Computed values

Mn₃O₄ [I4₁/amd] | revPBE+D3 (remark: D3 may have made this false; in its own antiferromagnetic order) | magnetic moment: 0.0 Bohr magnetons per atom [observed: saturation moment per atom = 0.264 μB (body-centred tetragonal, 0 K)]
PbTaSe2 [P-6m2] | vdW-DF-cx | magnetic moment: 0.0 Bohr magnetons per atom
TiN | r2SCAN+D3 | magnetic moment: 0.0 Bohr magnetons per atom
cubic TlMnCl₃ | revPBE (remark: in its own antiferromagnetic order) | magnetic moment: 0.0 Bohr magnetons per atom
C15 LaRh₂ [Fd-3m] | PBE0 | magnetic moment: 0.0 Bohr magnetons per atom
cubic Laves phase SmRh₂ | PBEsol (remark: 4f moments left out) | magnetic moment: 0.0 Bohr magnetons per atom [observed: saturation moment per atom = 0.11 μB (polycrystal, 2 K, vibrating sample magnetometry at 5 T)]
beta-pyrochlore RbOs₂O₆ | r2SCAN (remark: in its own antiferromagnetic order) | magnetic moment: 0.0 Bohr magnetons per atom
Cr₃C₂ [Pnma] | B3LYP (remark: in its own antiferromagnetic order) | magnetic moment: 0.0 Bohr magnetons per atom